AgCuRu2Mg4 (P4/mmm, tetragonal), (1+1) SL | GGA-PBEsol | density of states within about 0.4 eV of the Fermi level 0.489 states/eV per atom | shear modulus (Hill average) 56.90 GPa | Young's modulus (Hill average) 144.7 GPa | elastic constant C11 174.8 GPa | elastic constant C12 59.15 GPa | elastic constant C13 84.38 GPa
Ru4Cu (C2/m, monoclinic) | OFR2 | density of states within about 0.4 eV of the Fermi level 1.035 states/eV per atom
Zn2Cs2AsP (P-6m2, hexagonal), (1+1) SL | GGA-PBEsol | formation energy -0.4 eV/atom
Rh10SnPb (Cmmm), 1 + 1 superlattice | GGA-PBEsol | calculated band gap 0.0 eV
Hf2Ti2In2AlGa (Pmm2), 1 + 1 superlattice | r²SCAN | volume 19 Å³/atom
CuIrTi2Zr2 (P4/mmm, tetragonal), (1+1) SL | r²SCAN | volume 17 Å³/atom
RuAlTi (Pmma, orthorhombic), (2+2) SL | MACE-MPA-0 (machine-learned potential) | bulk modulus 133 GPa
IrTi4 (I4/m, tetragonal) | MACE-MPA-0 (machine-learned potential) | shear modulus (Hill average) 52.70 GPa | Young's modulus (Hill average) 142.5 GPa | elastic constant C11 222.7 GPa | elastic constant C12 126.0 GPa | elastic constant C13 128.9 GPa | elastic constant C33 233.9 GPa
Zr3Pb (I4/mmm, tetragonal) | HSE (remark: doubtful: it includes the strain energy of another functional's geometry) | formation energy -0.2 eV/atom
Pb3Fe2Mn4Ge3 (Pmma, orthorhombic), (2+2) SL | GGA-PBEsol | magnetic moment 0.9 μB/atom
Ag2InGaO4 (P2/m), 1 + 1 superlattice | SevenNet-l3i5 (machine-learned potential) | formation energy -1.1 eV/atom
Cu2ScAlO4 (R-3m), 2 + 2 superlattice | HSE | calculated band gap 3.4 eV
SnCuCo2 (Amm2, orthorhombic) | PBEsol+DMFT | largest lasting moment of a d shell in the paramagnet 0.569 μB | largest instantaneous moment of a d shell 1.495 μB | mass enhancement of the quasiparticles 1.908
FeCu3Se2S2 (P-42m, tetragonal), (2+2) SL | r²SCAN | bulk modulus 39 GPa
CoSi (Pnma) | SOGGA | volume 11 Å³/atom
FeCo3Ga2 (Cmmm) | GGA-PBEsol | formation energy -0.2 eV/atom
lautite (CuAsS) | HSE (remark: doubtful: it includes the strain energy of another functional's geometry) | formation energy -0.3 eV/atom [lab value: formation enthalpy = -64.11 kJ/mol, or -0.2215 eV/atom (298 K, EMF with Cu+ solid electrolyte)]
AgCu3Au3In (P-6m2), 1 + 1 superlattice | r²SCAN | formation energy 0.0 eV/atom
RuPSe (P21/c, monoclinic) | r²SCAN | hole mass (harmonic mean over directions) 0.578 m_e
Al6NbTa (P4/nmm, tetragonal), (2+2) SL | MS-PBEl | formation energy -0.4 eV/atom
GaPdNiSrSi (P4/nmm, tetragonal), (1+1) SL | SevenNet-0 (machine-learned potential) | bulk modulus 88 GPa
Pd4Ni3Mo (P-4m2, tetragonal) | HSE (remark: doubtful: it includes the strain energy of another functional's geometry) | formation energy 0.1 eV/atom
D023 titanium trialuminide | r²SCAN | density 3.444 g/cm³ | mean distance to the nearest neighbour 2.741 Å | lattice constant a 3.875 Å | lattice constant c 16.54 Å | mean distance from Ti to its 12 nearest neighbours 2.804 Å [lab value: a = 5.435, c = 8.577 Å (tetragonal); TiAl3 (tetragonal, I4/mmm): density = 3.37 g/cm³]
BiRh2SbS2 (P21, monoclinic), (2+2) SL | r²SCAN | hole mass (harmonic mean over directions) 0.382 m_e
CoWTaTi (F-43m, cubic) | HSE | density of states within about 0.4 eV of the Fermi level 0.367 states/eV per atom
HoCsS2 (R-3m) | TASK (remark: not the ground state) | largest spin moment on one atom 3.796 μB
Zr4SiGe (P4/nbm, tetragonal), (1+1) SL | HSE | density of states within about 0.4 eV of the Fermi level 0.348 states/eV per atom
CoFeSrP2 (I-4m2, tetragonal) | HSE03 | density of states within about 0.4 eV of the Fermi level 0.289 states/eV per atom
AgPtCu2 (P2/c), 4 + 4 superlattice | PET-OMat-S (machine-learned potential) | volume 14 Å³/atom
Au3Cu3Pt2 (P2/m, monoclinic), (1+1) SL | LDA | calculated band gap 0.0 eV
InAuHf (F-43m, cubic) | SCAN | formation energy -0.7 eV/atom
SnMgSi2O6, sheet, bilayer, 0° twist, Sn atop Mg | HSE06+D3 | binding energy of the two layers 0.321 J/m²